Calculated properties

With HSE06 hybrid DFT, we obtain for lithium borocarbide (LiBC) (P63/mmc) a calculated energy gap of 1.6 eV.

With r2SCANh, we obtain for Bi3CuGe5MoO18 (P1) a calculated energy gap of 1.8 eV.

With DD-r2SCANH with spin-orbit coupling, we obtain for LiCuTe (F-43m) a calculated energy gap of 1.8 eV.

Calculations on RuRh7As4 (P-43m) with r2SCAN meta-GGA yield a calculated energy gap of 0.0 eV.

With HSE06 hybrid DFT, we obtain for KNaZnSiSe4 (P4/nbm) a calculated energy gap of 3.0 eV.

With HSE06 hybrid DFT, we obtain for defect chalcopyrite CdAl2S4 (I-4) a calculated energy gap of 4.0 eV. As measured, CdAl2S4 (I-4) has a band gap of 4.2 eV (tetragonal, approximate).

Calculations on Ba10V6O25 (P-6) with HSE06 hybrid DFT yield a calculated energy gap of 3.7 eV.

With r2SCANh, we obtain for Ga21Si2As21 (P1) a calculated energy gap of 1.4 eV.

With HSE06 hybrid DFT, we obtain for Hf6SnO13 (P-1) a calculated energy gap of 3.2 eV.

Calculations on FePt2Cu (P4/mmm) with HSE06 hybrid DFT yield a calculated energy gap of 0.0 eV.

With HSE06 hybrid DFT, we obtain for Hg5Ga2Se8 (P-4) a calculated energy gap of 1.0 eV.

With optB86b-vdW, we obtain for BiGe3Te4 (Pm) a calculated energy gap of 0.0 eV.

Calculations on SrSbO3 (P21/c) with DD-RSH-CAM with spin-orbit coupling yield a calculated energy gap of 2.5 eV.

Calculations on TlCeSe2 (R-3m) with r2SCAN meta-GGA yield a calculated energy gap of 1.0 eV.

With r2SCAN meta-GGA, we obtain for Li2SrBr4 (C2/m) a calculated energy gap of 5.3 eV.

Calculations on SrBi7V8O32 (P1) with HSE06 hybrid DFT yield a calculated energy gap of 1.2 eV.

With r2SCAN meta-GGA, we obtain for Ta4W18AsP (P4mm) a calculated energy gap of 0.0 eV.

Calculations on alpha-Mn-type Hf5Re24 with r2SCAN meta-GGA yield a calculated energy gap of 0.0 eV. In the lab, Hf5Re24 (I-43m) shows a band gap of 0 eV (α-Mn type (χ phase), a metal, no gap).

Calculations on barium metaniobate (BaNb2O6) (Pmma) with HSE06 hybrid DFT yield a calculated energy gap of 3.3 eV. Experiment gives BaNb2O6 (C2221) a band gap of 3.84 eV (powder, diffuse reflectance).

With r2SCAN+rVV10, we obtain for Cs2H (P-3m1) a calculated energy gap of 0.0 eV.

With HSE06 hybrid DFT, we obtain for Na2Sr3(O2)4 (P-1) a calculated energy gap of 5.0 eV.

With HSE06 hybrid DFT, we obtain for Ba3Y2O6 (Cmce) a calculated energy gap of 4.2 eV.

With HSE06 hybrid DFT, we obtain for NiCu16ZnGe6 (Pm) a calculated energy gap of 0.0 eV.

Calculations on SmBr3 (Cmcm) with HSE06 hybrid DFT (remark: 4f levels left out) yield a calculated energy gap of 3.7 eV.

With HSE06 hybrid DFT, we obtain for Ba3Si2Te6 (R-3c) a calculated energy gap of 2.4 eV.

With r2SCAN meta-GGA, we obtain for La3Cu3Sb4 (I-43d) a calculated energy gap of 0.4 eV.

With r2SCAN meta-GGA, we obtain for Sr7Si21N32 (Pm) a calculated energy gap of 2.8 eV.

With r2SCAN meta-GGA, we obtain for W2Ru5GeB2 (P4/mbm) a calculated energy gap of 0.0 eV.

Calculations on TlAlAs2 (I-42d) with HSE06 hybrid DFT yield a calculated energy gap of 0.7 eV.

With HSE06 hybrid DFT, we obtain for ZnBe3O4 (I-42m) a calculated energy gap of 6.4 eV.

With G0W0 with spin-orbit coupling, we obtain for RbSbO2 (C2/c) a calculated energy gap of 4.2 eV.

With HSE06 hybrid DFT, we obtain for thallium(I) tungstate (Tl2WO4) (Fddd) a calculated energy gap of 3.5 eV.